Formula  Space group  System  Functional  Remark  Result  observed
h-BN  P6$_{3}$/mmc, No. 194  [1$\bar{1}$00] axis strained uniaxially by +0.8%  rev-vdW-DF2  doubtful  reciprocal of the direction-averaged inverse hole effective mass 0.967 m₀  -
ordered Ga$_{0.4}$Al$_{0.6}$As  I$\bar{4}$m2, No. 119  6 GPa  TPSS  -  reciprocal of the direction-averaged inverse hole effective mass 0.221 m₀  -
ordered Hf$_{0.75}$Zr$_{0.25}$O$_{2}$  P$\bar{4}$2m, No. 111  [001] axis strained uniaxially by -1%  GLLB-SC  doubtful  reciprocal of the direction-averaged inverse hole effective mass 1.439 m₀  -
Al$_{2}$GeSiO$_{7}$  Cm, No. 8  -  DFT (PBE)  doubtful  reciprocal of the direction-averaged inverse hole effective mass 2.006 m₀  -
Ga5Al3Se8  P3m1  +1% biaxial strain in the (0001) plane  PBEsol+D3(BJ)  -  reciprocal of the direction-averaged inverse hole effective mass 0.305 m₀  -
CuTaO3  R-3c  -  DFT (PBEsol)  doubtful  reciprocal of the direction-averaged inverse hole effective mass 3.462 m₀  -
CsRbSc$_{2}$Se$_{4}$  C2/m, No. 12  [001] axis strained uniaxially by -0.5%  DFT (PBE)  -  reciprocal of the direction-averaged inverse hole effective mass 0.398 m₀; ΔE vs. the undeformed cell 0.140 meV/atom; σ (uniaxial, tension positive) -0.279 GPa  -
ordered In$_{0.5}$Ga$_{0.5}$Se  R3m, No. 160  -  PBE+D3(BJ)  -  reciprocal of the direction-averaged inverse hole effective mass 0.121 m₀; Hill-averaged shear modulus G$_{H}$ 17.47 GPa; polycrystalline Young's modulus (Hill) 43.55 GPa; c$_{11}$ 75.23 GPa; c$_{12}$ 21.52 GPa  -
YSc$_{2}$In$_{3}$N$_{6}$  C2/m, No. 12  +1% equibiaxial strain in (010)  PW91  doubtful  reciprocal of the direction-averaged inverse hole effective mass 0.567 m₀  -
Ge$_{3}$HfO$_{8}$  Immm, No. 71  -  DFT (PBE)  -  reciprocal of the direction-averaged inverse hole effective mass 1.631 m₀  -
rutile GeO$_{2}$  -  +1% equibiaxial strain in (001)  DFT (PBE)  -  reciprocal of the direction-averaged inverse hole effective mass 1.329 m₀  -
cubic K$_{2}$SiF$_{6}$  Fm$\bar{3}$m, No. 225  [001] axis strained uniaxially by +0.8%  r2SCAN+D3(BJ)  doubtful  reciprocal of the direction-averaged inverse hole effective mass 6.482 m₀  -
SrSc$_{2}$B$_{2}$O$_{7}$  R32, No. 155  -  r2SCAN meta-GGA  doubtful  reciprocal of the direction-averaged inverse hole effective mass 4.929 m₀  -
MgTiGeO$_{5}$  Amm2, No. 38  -1.2% equibiaxial strain in (010)  DFT (PBEsol)  doubtful  reciprocal of the direction-averaged inverse hole effective mass 1.076 m₀  -
CaCdF$_{4}$  P4/mmm, No. 123  -1.6% equibiaxial strain in (100)  DFT-LDA  -  reciprocal of the direction-averaged inverse hole effective mass 1.913 m₀; ΔE vs. the undeformed cell 3.490 meV/atom; half-trace of the in-plane stress tensor (compression negative) -2.734 GPa  -
WZ InP  -  -  DFT (PBE)  -  reciprocal of the direction-averaged inverse hole effective mass 0.126 m₀  InP (P63mc): hole mass 0.81 m_e (nanostructure, along c, magneto-photoluminescence up to 29 T)